Computed values

| Crystal | Symmetry | Case | experiment | Method | Remark | Volume per atom [Å³ per atom] |
|---|---|---|---|---|---|---|
| B2NSb | P-6m2, No. 187 | - | - | r²SCAN+rVV10 | - | 15.7 |
| YAlO3 (yttrium aluminum oxide) | R-3c, No. 167 | biaxial ε_∥ = +2.25%, (0001) plane | unstrained YAlO3 (P63/mmc): volume = 12.34 Å³/atom (diffraction) | SevenNet-0+D3(BJ) (machine-learned potential) | - | 10.5 |
| tetragonal PbTiO3 | - | - | volume = 12.68 Å³/atom (298 K, diffraction) | MS2 | doubtful: it relaxed to a cell whose proportions differ from the given one's by over 8% | 12.3 |
| ordered Sn0.125Si0.875 | Pmm2, No. 25 | - | - | MACE-MPA-0 (machine-learned potential) | - | 22.1 |
| ordered CdS0.5Te0.5 | P3m1, No. 156 | - | - | DFT (PBEsol) | - | 29.0 |
| Na2Au intermetallic | I4/mcm, No. 140 | - | volume = 25.31 Å³/atom (diffraction) | DFT (r2SCAN) | - | 24.9 |
| Cd4Hg2STe5 | P3m1, No. 156 | +2% uniaxial deformation along [0001] | - | Stillinger-Weber (force field) | - | 32.5 |
| ZrV2Nb2N5 (zirconium vanadium niobium nitride) | Imm2, No. 44 | - | - | DFT (PBEsol) | - | 10.0 |
| In4PAs3 | P3m1 | - | - | DFT (PBE) | - | 28.8 |
| calcite CaCO3 | - | - | volume = 12.25 Å³/atom (diffraction) | DFT (PBE) | - | 12.7 |
| ordered W0.25Mo0.75 | P2/m, No. 10 | -2.4% uniaxial deformation along [001] | - | DFT (r2SCAN) | - | 15.6 |
| TaNb2C3 (tantalum niobium carbide) | Immm, No. 71 | -2.25% uniaxial deformation along [001] | - | DFT (r2SCAN) | - | 11.1 |
| KHgAs (potassium mercury arsenide) | P6_3mc, No. 186 | - | KHgAs (P63/mmc): volume = 29.24 Å³/atom (diffraction) | AM05 | - | 32.9 |
| MnRu | Pm-3m | - | - | DFT (PBEsol) | - | 12.9 |
| ordered Mg0.5Cd0.5S | R-3m, No. 166 | -2.4% uniaxial deformation along [11-20] | - | SevenNet-l3i5 (machine-learned potential) | - | 19.3 |
| WTi2ReS8 | P-6m2 | - | - | PBE+D3(BJ) | - | 17.7 |